First-principles data

DFT-r2SCAN gives Zr$_{4}$Mn$_{7}$Ge$_{6}$ (space group Im$\bar{3}$m) an average volume per atom of 15.9 Å³/atom. DFT-r2SCAN predicts that La$_{3}$MgRh (space group C2/m) has an average volume per atom of 30.1 Å³/atom. DFT-r2SCAN predicts that Y$_{2}$MnPt$_{3}$Al$_{4}$ (space group P$\bar{4}$m2) has an average volume per atom of 18.4 Å³/atom. DFT-r2SCAN gives SrPdGa (space group P-6m2) an average volume per atom of 24.6 Å³/atom. r2SCAN+rVV10 gives C3H7ClN8 (space group P-1) an average volume per atom of 9.3 Å³/atom. DFT-r2SCAN predicts that ZrFe$_{4}$Sn (space group F$\bar{4}$3m) has an average volume per atom of 15.0 Å³/atom. r2SCAN+rVV10 gives KNaN (space group C2/m) an average volume per atom of 29.3 Å³/atom. DFT-r2SCAN predicts that Ba$_{3}$TeO$_{4}$Cl$_{2}$ (space group Amm2) has an average volume per atom of 23.1 Å³/atom. r2SCAN+U predicts that TlCuInF6 (space group Imma) has an average volume per atom of 17.2 Å³/atom. DFT-r2SCAN predicts that Sc$_{3}$Rh$_{2}$In$_{4}$ (space group P$\bar{6}$) has an average volume per atom of 20.0 Å³/atom. r2SCAN+rVV10 predicts that TlSbSiSe$_{4}$ (space group P2$_{1}$/m) has an average volume per atom of 27.7 Å³/atom. DFT-r2SCAN gives Sc$_{6}$Mg$_{2}$Fe (space group Amm2) an average volume per atom of 23.2 Å³/atom. DFT-r2SCAN predicts that Sc$_{2}$PdAu (space group P4/mmm) has an average volume per atom of 18.6 Å³/atom. r2SCAN+U predicts that Ni3B7O13I (space group F-43c) has an average volume per atom of 9.1 Å³/atom. Experiment gives Ni3B7O13I (F-43c) a volume of 9.04 Å³/atom (diffraction). DFT-r2SCAN predicts that MgHf$_{2}$Nb (space group P4/mmm) has an average volume per atom of 21.1 Å³/atom. r2SCAN+rVV10 gives CaLa$_{2}$YSb$_{4}$ (space group P2/m) an average volume per atom of 32.8 Å³/atom. DFT-r2SCAN predicts that GdC6N9 (space group Cmcm) has an average volume per atom of 14.2 Å³/atom. r2SCAN+rVV10 predicts that C$_{12}$H$_{9}$NO$_{3}$S$_{2}$ (space group P$\bar{1}$) has an average volume per atom of 10.2 Å³/atom. r2SCAN+U gives Ca$_{2}$CoZrO$_{6}$ (space group P2$_{1}$/c) an average volume per atom of 11.4 Å³/atom. r2SCAN+rVV10 gives YAlSe$_{3}$ (space group Ama2) an average volume per atom of 28.8 Å³/atom. DFT-r2SCAN predicts that YPd2Ga3 (space group P6/mmm) has an average volume per atom of 17.3 Å³/atom. r2SCAN+U predicts that Ba$_{3}$Sr$_{5}$Mo$_{8}$O$_{24}$ (space group P222) has an average volume per atom of 13.2 Å³/atom. DFT-r2SCAN predicts that Mn$_{3}$RhSe$_{6}$ (space group R3) has an average volume per atom of 20.5 Å³/atom. DFT-r2SCAN gives La$_{2}$PtCu$_{5}$ (space group Cmcm) an average volume per atom of 18.4 Å³/atom.